DFT results

trigonal In₄AlGaSb₆ (#156), 1/1 SL by revPBE (remark: doubtful: it includes the strain energy of another functional's geometry) → heat of formation -0.15 eV atom⁻¹
zinc thioaluminate, atomically thin sheet, parallel bilayer, S-on-Al stacking by PBE+D3(BJ) → a 3.633 Å, average nearest-neighbour interatomic distance 2.281 Å, thickness t measured between outermost atomic centres 20.68 Å, center-to-center interlayer distance 11.69 Å
vacancy-ordered double perovskite cesium tin(IV) chloride by DFT (r2SCAN) → atomic volume 31.8 Å³ per atom [measured: volume = 30.77 Å³/atom (diffraction)]
tetragonal La₂SbF₂Br (#99) by DFT-PBE → bulk modulus K 56 GPa
MnNi3Al4 (P4/mmm) by DFT-PBEsol → density of states within about 0.4 eV of the Fermi energy 0.472 states/eV per atom, DOS spin polarization near EF -13.93 %, maximum spin magnetic moment on a single atom 2.035 μB
CaLa (P4/nmm), 2 + 2 superlattice by DFT-PBEsol → density of states within about 0.4 eV of the Fermi energy 1.337 states/eV per atom, Drude plasma energy ħω_p averaged over directions 3.471 eV, Drude ħω_p (ab-plane component) 3.836 eV, ħω_p,c 2.593 eV, orientationally averaged ρλ figure of merit 15.07 10⁻¹⁶ Ω m², resistivity–mean free path product in the basal plane 12.55 10⁻¹⁶ Ω m²
cubic TaMo (#221), 1/1 SL by SCAN → atomic volume 16.4 Å³ per atom
tetragonal Ta₄MoWCo₂ (#129), 2/2 SL by PET-OMat-S (machine-learned potential) → heat of formation -0.10 eV atom⁻¹
ZrSSe, sheet by PET-MAD-S 1.6+D3(BJ) (machine-learned potential) → heat of formation -1.65 eV atom⁻¹
trigonal HfZrSSeTe₂ (#156), 2/2 SL by PBE+D3(BJ) → computed E_gap 0.00 eV
cubic lanthanum gallate by HSE06+D3(BJ) → computed E_gap 4.77 eV [measured: LaGaO3 (orthorhombic perovskite, Pnma): band gap = 4.4 eV]
Ga₂SeS, atomically thin sheet, parallel bilayer, S-on-Se stacking by DFT (LDA) (remark: doubtful) → electron affinity χ 3.85 eV
rhombohedral InGaSbAs (#160) by DFT-PBEsol → atomic volume 28.4 Å³ per atom
rhombohedral Al₂AsP (#160), 1/1 SL by GFN1-xTB (tight binding) → atomic volume 21.4 Å³ per atom
cubic Tl₂TeCl₆ (#225) by DFT (LDA) → electron effective mass 0.42 m_0
GeBiSbTe₄, atomically thin sheet by rev-vdW-DF2 (remark: doubtful) → electron affinity χ 4.99 eV
lead(II) bromide, atomically thin sheet by DFT-PBEsol → computed direct band gap 3.112 eV
monoclinic Ni₃Sn₂BiSb (#6), 2/2 SL by DFT-PBEsol → avg. distance from Bi to its 5 NNs 2.755 Å, avg. distance from Sb to its 5 NNs 2.621 Å
orthorhombic InGaP₂ (#26), 1/1 SL by DFT-PBE → avg. distance from Ga to its 4 NNs 2.404 Å
tungsten telluride, atomically thin sheet by DFT (LDA) → computed direct band gap 1.102 eV
orthorhombic Pd₂SiGe (#26), 1/1 SL by PET-OMAD-S (machine-learned potential) → Voigt–Reuss–Hill shear modulus 52.89 GPa, polycrystalline Young's modulus (Hill) 141.6 GPa, maximum zone-centre phonon frequency ω_max of the modelled cell 344.9 cm⁻¹, νH 0.339, longitudinal wave speed cL in a polycrystal 5.030 km/s, polycrystalline shear wave velocity 2.482 km/s
rhombohedral AlGaCO (#160), 4/4 SL by MACE-MPA-0 (machine-learned potential) → atomic volume 12.2 Å³ per atom
ZrSeTe, sheet, two layers, parallel, Te over a hollow by DFT (r2SCAN) (remark: doubtful) → electron affinity χ 5.20 eV
orthorhombic HfMgZn₄ (#51), 2/2 SL by PET-MAD-S 1.6 (machine-learned potential) → Voigt–Reuss–Hill shear modulus 48.73 GPa, polycrystalline Young's modulus (Hill) 123.2 GPa, νH 0.264, longitudinal wave speed cL in a polycrystal 4.357 km/s, polycrystalline shear wave velocity 2.467 km/s, θD^el 323.8 K